Computed values

[SevenNet-0 (machine-learned potential)] Hf2N2S in P-3m1: mean atomic volume = 14.3 Å³/atom
[PBE] TaNbC2 in R-3m, biaxial ε_∥ = +1.5%, (0001) plane: mean atomic volume = 11.5 Å³/atom
[PBEsol] Ti3CN2 in P-3m1: mean atomic volume = 9.5 Å³/atom
[PET-OMat-S (machine-learned potential)] BiFeO3 in R3c, -1.5% biaxial strain in the (0001) plane (remark: not the ground state): mean atomic volume = 12.7 Å³/atom; vs observed: unstrained BiFeO3 (R3c): volume = 12.40 Å³/atom (10 K, diffraction)
[PBE+U] Gd4Zn5Ge6 in Cmc21: mean atomic volume = 20.7 Å³/atom; vs observed: volume = 20.38 Å³/atom (diffraction)
[PBE] Ba2TiSnO6 in P4/mmm, biaxial ε_∥ = -1.6%, (100) plane: mean atomic volume = 13.6 Å³/atom
[PET-MAD-S 1.6+D3(BJ) (machine-learned potential)] W4SeS7 in Cm, -2.4% biaxial strain in the (100) plane: mean atomic volume = 17.6 Å³/atom
[SevenNet-0 (machine-learned potential)] Al3BSb2As2 in Pmm2: mean atomic volume = 23.4 Å³/atom